{"formula": "Co5Te8", "sg": "P-3m1", "case": "(01-12) surface", "xc": "r2SCAN meta-GGA", "surface formation energy [J m-2]": 0.47}
{"formula": "Sn2Ta2O9", "sg": "C2/c", "xc": "r2SCAN meta-GGA", "cell volume per atom [Å³ per atom]": 12.0}
{"formula": "WMoO6", "sg": "Pc", "case": "temperature: 900, bands: hse06, carriers: electrons, doping: 19", "xc": "AMSET without the carriers' screening of phonons (r2SCAN's bands fitted to HSE06's, with spin-orbit coupling)", "n-type Seebeck coefficient S (10¹⁹ cm⁻³, 900 K, AMSET) [μV K⁻¹]": -484, "maximum n-type power factor at 900 K (AMSET) [μW/(cm K²)]": 9.1, "n-type PF_max at 900 K (AMSET, best axis) [μW/(cm K²)]": 11.1, "AMSET peak σS² along the most favourable axis divided by σS² along the least favourable axis at equal n-type doping and 900 K": 1.6, "peak n-type ZT at 900 K with an assumed lattice thermal conductivity": 0.49}
{"formula": "MoNb₄Sc₄C₄N₅", "sg": "P-3m1", "xc": "DFT (PBEsol)", "ΔEf [eV per atom]": -1.28}
{"formula": "CdInGeAsSeCl2", "sg": "P-3m1", "xc": "r2SCAN meta-GGA", "D_calc [g/cc]": 4.54, "E_hull (compound itself excluded from the hull) [meV atom⁻¹]": 33, "cohesive energy [eV per atom]": 2.97}
{"formula": "SnAl₃Ga₂KP₆", "sg": "P3m1", "case": "temperature: 300", "xc": "Boltzmann equation in PET-MAD, on a structure that the potential relaxed and DFT didn't", "average lattice thermal conductivity at room temperature from the Boltzmann transport equation with a machine-learned potential [W/(m K)]": 14.02, "lattice thermal conductivity (LTC) along the highest-LTC direction, MLFF-based BTE, 300 K [W/(m K)]": 19.65, "lattice thermal conductivity along the least conductive direction at room temperature (BTE, machine-learned potential) [W/(m K)]": 2.75, "κph anisotropy ratio (max/min, 300 K, MLFF + BTE)": 7.14, "Tr(κL)/3 of the isotope-pure crystal at room temperature from the phonon Boltzmann equation with an ML interatomic potential [W/(m K)]": 14.72, "avg. phonon linewidth/frequency (300 K, BTE, ML potential) [%]": 0.53}
{"formula": "Y₅SiTe₅", "sg": "C2/m", "xc": "r2SCAN+rVV10", "D_calc [g/cc]": 5.48, "E_hull (compound itself excluded from the hull) [meV atom⁻¹]": 0, "cohesive energy [eV per atom]": 5.11, "electronic density of states at the Fermi level N(EF) [per eV per atom]": 0.22}
{"formula": "MgCdZnAs2", "sg": "I41/acd", "xc": "r2SCAN+rVV10", "cell volume per atom [Å³ per atom]": 23.0}
{"formula": "Fe₄MnSc", "sg": "F-43m", "xc": "r2SCAN meta-GGA", "G [GPa]": 18, "E-modulus [GPa]": 51}
{"formula": "BeRuSi", "sg": "I4mm", "case": "(001)-oriented surface", "xc": "r2SCAN meta-GGA", "surface formation energy [J m-2]": 2.32}
{"formula": "Cu5TaO6", "sg": "P-1", "xc": "r2SCAN+U", "magnetization M [μ_B/atom]": 0.00}
{"formula": "NbTeOF₇", "sg": "Cm", "xc": "HSE06 hybrid DFT", "computed electronic band gap [eV]": 5.77}
{"formula": "RuBO₃", "sg": "R-3c", "case": "temperature: 300", "xc": "HSE06 hybrid DFT", "four-phonon scattering fraction for heat-carrying phonons at room temperature (BTE, HSE06) [%]": 2.0, "mean free path above which phonons carry half of the heat at room temperature (Boltzmann transport, HSE06) [nm]": 121.2, "ΔκL/κL from natural to isotopically pure composition (HSE06, 300 K) [%]": 6.2}
{"formula": "CuTeSeI", "sg": "P2₁/c", "case": "temperature: 600, bands: hse06, carriers: holes, doping: 19", "xc": "strained cells' levels (r2SCAN, without spin-orbit coupling)", "valence-band deformation potential [eV]": 1.3}
{"formula": "SiS₂F₁₂", "sg": "R-3", "case": "(10-17)-oriented surface", "xc": "r2SCAN+rVV10", "surface formation energy [J m-2]": 0.16}
{"formula": "MoO₂F₂", "sg": "R32", "case": "(0001)-oriented surface", "xc": "r2SCAN meta-GGA", "ionization potential [eV]": 9.63}
{"formula": "Hf₃Ga₄Ge₂O₁₆", "sg": "C2/m", "xc": "r2SCAN meta-GGA", "ΔEf [eV per atom]": -2.59}
{"formula": "NbTlO₃", "sg": "R3m", "xc": "G0W0 from r2SCAN (with r2SCAN's spin-orbit coupling added)", "minimum vertical band gap from one-shot GW with spin-orbit coupling [eV]": 2.77, "computed Eg,dir − Eg (G0W0+SOC) [eV]": 0.15}
{"formula": "OsCo₂Ge₄", "sg": "I4₁/a", "case": "(123)-oriented surface, without spin polarization", "xc": "r2SCAN meta-GGA", "surface formation energy [J m-2]": 1.66}
{"formula": "Cr₃C₂N", "sg": "P-62m", "case": "(22-41)-oriented surface, without spin polarization", "xc": "r2SCAN meta-GGA", "surface formation energy [J m-2]": 3.46}
{"formula": "Sn₂In₄Cd₂AsP₇", "sg": "Cm", "xc": "r2SCAN+rVV10", "cell volume per atom [Å³ per atom]": 25.6}
{"formula": "Ga₁₉Pt₈Sc₃", "sg": "P6₃/mmc", "xc": "r2SCAN meta-GGA", "cell volume per atom [Å³ per atom]": 16.8}
{"formula": "NiErSrH₅", "sg": "P2₁/m", "xc": "r2SCAN meta-GGA", "ΔEf [eV per atom]": -0.59}
{"formula": "ScSeS", "sg": "P-1", "xc": "perturbation theory (r2SCAN)", "ε∞ (AMSET input)": 9.5}
{"formula": "NbTiN₂", "sg": "P6₃/mmc", "xc": "r2SCAN meta-GGA", "root mean square Fermi velocity [10⁵ m/s]": 3.22, "plasma frequency along the a axis [eV]": 3.97, "ħω_p,b [eV]": 3.97, "intraband plasma frequency for c-axis polarisation [eV]": 3.97, "plasma frequency anisotropy ωp,max/ωp,min": 1.00}
{"formula": "CaHf3B8", "sg": "P6/mmm", "case": "spin-orbit: if heavy", "xc": "the Boltzmann equation for a metal (on r2SCAN's electron-phonon coupling, with PBEsol's spin-orbit correction)", "phonon-limited electrical resistivity at room temperature [μΩ·cm]": 12.50, "minimum over directions of the phonon-limited resistivity ρ at room temperature (r2SCAN, with SOC correction if any) [μΩ·cm]": 10.30, "resistivity anisotropy ρ_max/ρ_min (r2SCAN, with any spin-orbit correction)": 2.11, "r2SCAN electron mean free path at room temperature, including any spin-orbit correction [nm]": 19.0, "Drude momentum relaxation time of electrons at room temperature in r2SCAN, with any spin-orbit coupling correction included [fs]": 24.5, "r2SCAN square-wire resistivity ρ (w = 8 nm, T = 300 K, any SOC correction included) [μΩ·cm]": 27.5}
{"formula": "Be10O7N2", "sg": "P3m1", "xc": "r2SCAN, harmonic", "lowest Γ-point optical phonon frequency (r2SCAN, negative if imaginary) [cm-1]": 111, "r2SCAN maximum zone-center phonon frequency without the nonanalytic correction [cm-1]": 1128, "lowest phonon frequency at cell-doubling wave vectors from r2SCAN (negative values denote imaginary modes) [cm-1]": 57, "max. imag. phonon freq. (r2SCAN, listed as negative, 0 if none) [cm-1]": 0, "max. phonon freq. (r2SCAN) [cm-1]": 1249, "mean phonon wavenumber at the r²SCAN level [cm-1]": 630}
{"formula": "LiAg2Ge", "sg": "Fm-3m", "xc": "r2SCAN meta-GGA", "cell volume per atom [Å³ per atom]": 16.1, "measured": "volume 15.82 Å³/atom (diffraction)"}
{"formula": "In₂Cs₂TeS₃", "sg": "C2/c", "xc": "r2SCAN+rVV10 with the gap of HSE06, with independent particles", "film extinction coefficient at 193 nm": 1.54, "film refractive index at 193 nm": 2.39}
{"formula": "Sn₂NaCsSb₂", "sg": "P3m1", "case": "temperature: 300", "xc": "Boltzmann equation in r2SCAN+rVV10", "direction-averaged lattice contribution to the thermal conductivity at room temperature from Boltzmann transport theory at the r2SCAN level [W/(m K)]": 0.92, "lowest principal lattice thermal conductivity at room temperature from the phonon Boltzmann equation with r2SCAN force constants [W/(m K)]": 0.66, "lattice thermal conductivity anisotropy ratio κ_max/κ_min at room temperature (BTE, r2SCAN)": 1.60, "mean fractional phonon linewidth at room temperature from r²SCAN Boltzmann transport calculations [%]": 4.03, "off-diagonal fraction κOD/κL at room temperature (BTE, r2SCAN) [%]": 8.89}
{"formula": "CuAg₃I₄", "sg": "P-43m", "xc": "r2SCAN meta-GGA", "r2SCAN high-frequency relative permittivity": 5.03}
{"formula": "TaMg₂Cu₃O₆", "sg": "C2/m", "case": "temperature: 300", "xc": "Boltzmann equation in PET-MAD, on a structure that the potential relaxed and DFT didn't", "average lattice thermal conductivity at room temperature from the Boltzmann transport equation with a machine-learned potential [W/(m K)]": 5.51, "lattice thermal conductivity (LTC) along the highest-LTC direction, MLFF-based BTE, 300 K [W/(m K)]": 8.29, "lattice thermal conductivity along the least conductive direction at room temperature (BTE, machine-learned potential) [W/(m K)]": 3.60, "κph anisotropy ratio (max/min, 300 K, MLFF + BTE)": 2.30, "Tr(κL)/3 of the isotope-pure crystal at room temperature from the phonon Boltzmann equation with an ML interatomic potential [W/(m K)]": 5.59, "avg. phonon linewidth/frequency (300 K, BTE, ML potential) [%]": 2.79}